Within hybrid DFT (HSE06), F₂Fe₂OPb₂S₂ (#139) (at a pressure of 4 GPa) is found to have a maximum spin magnetic moment on a single atom of 3.466 Bohr magnetons.
GdPb₃ intermetallic (#166) was studied in hybrid DFT (HSE06), where its computed band gap equals 0.00 eV.
Ruddlesden-Popper Sr2TiO4 (I4/mmm) (+4.5% shear strain between [100] and [001]) was studied in DFT (r2SCAN), where its computed band gap equals 2.41 eV. In the lab, unstrained Sr2TiO4 (I4/mmm) shows a band gap of 3.5 eV (powder, UV-Vis against BaSO4).
Re₃Ga intermetallic (#225) was studied in PET-OMat-S (machine-learned potential), where its lowest optical-branch frequency at the BZ center (negative for an imaginary mode) equals 27.87 cm-1.
Within DFT-LDA, barium molybdate(VI) (#141) is found to have a volume of 18.0 Å³/atom. When BaMoO4 (I41/a) is measured, the volume is 16.67 Å³/atom (298 K, diffraction).
Within DFT-LDA, Y2CrN (C2/m) is found to have a DOS within ~0.4 eV of E_F of 0.865 states/eV per atom, a spin polarisation near the Fermi level of -11.07 % and a maximum spin magnetic moment on a single atom of 3.654 Bohr magnetons.
zinc-blende SrO (F-43m) was studied in RPA@r2SCAN, where its E_f equals -2.80 eV per atom. Experiment gives SrO (Fm-3m) a formation enthalpy of -592 kJ/mol (298 K, Kubaschewski thermochemical tables).
HfPd₆Zn intermetallic (#123) was studied in r2SCAN+SOC, where its E_f equals -0.63 eV per atom.
Within DFT (PBEsol), indium rhodium fluoride (InRhF₆) (#148) is found to have an E_f of -1.98 eV per atom.
Within hybrid DFT (HSE06), AcAg2BS4 (I222) (-3.6% uniaxial strain along [100]) is found to have a lowest optical-branch frequency at the BZ center (negative for an imaginary mode) of 30.34 cm-1.
Within DFT (PBEsol), MnPd₈ intermetallic (#139) is found to have a bulk modulus K of 192 GPa.
Within DFT-LDA, Ti₃Mo₅ intermetallic (#99) (remark: doubtful) is found to have a DOS within ~0.2 eV of E_F of 0.987 states/eV per atom.
Within DFT (PBEsol), Ge₃SiVW (#8) is found to have a lowest optical-branch frequency at the BZ center (negative for an imaginary mode) of 152.5 cm-1, a λ_e-ph of 0.199 and an electron mean free path at 300 K of 10.17 nm.
Within PET-OMat-S (machine-learned potential), B3AsPSb (Cm) is found to have a volume of 14.5 Å³/atom.
Within DFT (PBEsol), stannite CdCu₂SiTe₄ (remark: without LO-TO splitting) is found to have a highest-frequency Γ mode without LO–TO splitting of 350 cm-1.
potassium silver antimonide (K₂AgSb) (#63) ([100] axis strained uniaxially by -2.25%) was studied in WC, where its strain energy per atom equals 2.099 meV atom⁻¹ and its uniaxial normal stress (compression negative) equals -0.937 GPa.